Simulation summary

DD-r²SCANH run on Ba2CaZn3O3S3 in R3, no. 146, -4.5% biaxial strain in the (0001) plane, other dimensions held finished: calculated minimum direct band gap = 4.991 eV
HSE06 run on CuHg2InSe4 in I-42m, no. 121, on the lattice of CuHg2GaSe4 finished: calculated minimum direct band gap = 0.406 eV
r2SCAN run on aluminium(II) oxide in Immm, no. 71, on the lattice of GaO finished: calculated minimum direct band gap = 3.066 eV
HSE06 run on Hg5Zn2Te7 in I-4m2, no. 119 finished: calculated minimum direct band gap = 0.436 eV
PBEsol run on rhombohedral barium bismuth oxide in R-3, no. 148, +2.25% biaxial strain in the (11-20) plane, other dimensions held (remark: doubtful: the gap is so narrow that the bands may be crossed or inverted) finished: calculated minimum direct band gap = 0.873 eV
r²SCANh run on Hg2Cd3SSe4 in Imm2, no. 44 finished: calculated minimum direct band gap = 0.769 eV
PBEsol run on Fr4BiAsP4 in Fmm2, no. 42 finished: calculated minimum direct band gap = 0.368 eV
PBEsol+D3 run on CaClI in C2/m, no. 12, at 1.5 GPa finished: calculated minimum direct band gap = 3.973 eV
evGW0@r²SCAN run on phenacite-type trigermanium tetranitride, -2% biaxial strain in the (10-10) plane finished: calculated minimum direct band gap = 4.408 eV
DD-RSH-CAM run on BeHgS2 in P-4m2, no. 115 finished: calculated minimum direct band gap = 2.306 eV
HSE06 run on ordered Ga0.25Al0.75N in P-4m2, no. 115, +1% biaxial strain in the (100) plane finished: calculated minimum direct band gap = 4.521 eV [measured: Ga0.25Al0.75N (alloy, wurtzite, P63mc): band gap 5.25 eV (film, 300 K, deep-UV photoluminescence)]
PBE0+SOC run on RbMgTlF4 in I4mm, no. 107 finished: calculated minimum direct band gap = 5.790 eV
SCAN run on ordered Mg0.8Zn0.2O in Immm, no. 71, -3% biaxial strain in the (010) plane, other dimensions held finished: calculated minimum direct band gap = 4.787 eV
GFN1-xTB (tight binding) run on carborundum in Imm2, no. 44, +1.6% biaxial strain in the (100) plane, other dimensions held finished: calculated minimum direct band gap = 1.836 eV [measured: unstrained SiC (3C, F-43m): smallest direct gap 6.0 eV (298 K)]
AM05 run on Ga3P2As in I-4m2, no. 119 finished: calculated minimum direct band gap = 1.306 eV
HSE06 run on ZnIn4As4S in R3m, on the lattice of ZnIn4P4S finished: calculated minimum direct band gap = 0.812 eV
PBE0 run on chalcopyrite zinc germanium diphosphide in I-42d, no. 122 finished: calculated minimum direct band gap = 2.706 eV [measured: smallest direct gap 2.37 eV (chalcopyrite, 298 K)]
HSE06 run on indium(II) sulfide in Pnnm, no. 58, -0.5% biaxial strain in the (001) plane finished: calculated minimum direct band gap = 2.566 eV [measured: unstrained InS (Pnnm): smallest direct gap 2.44 eV (single crystal, 300 K, optical measurements)]
HSE06 run on Sr2ZrTiO6 in Pm, no. 6 finished: calculated minimum direct band gap = 5.520 eV
r²SCAN+rVV10 run on AlSnTe3 in P-31m, -1% biaxial strain in the (0001) plane finished: calculated minimum direct band gap = 1.118 eV
DD-RSH-CAM+SOC run on Mg2Al2S3Te2 in P-3m1, no. 164, at 1.5 GPa finished: calculated minimum direct band gap = 4.032 eV
r²SCAN+D3(BJ)-ATM run on InGa2AlO6 in R-3, +1.5% biaxial strain in the (0001) plane, other dimensions held finished: calculated minimum direct band gap = 3.229 eV
HSE06 run on Cs2NaInBr4 in P2/m, no. 10 finished: calculated minimum direct band gap = 3.764 eV
PBEsol+D3(BJ) run on wurtzite zinc monosulfide in P6_3mc, no. 186, +2.25% uniaxial strain along [1-100], other dimensions held finished: calculated minimum direct band gap = 1.950 eV [measured: unstrained ZnS (2H, P63mc): band gap 3.91 eV (2 K, gap at Gamma)]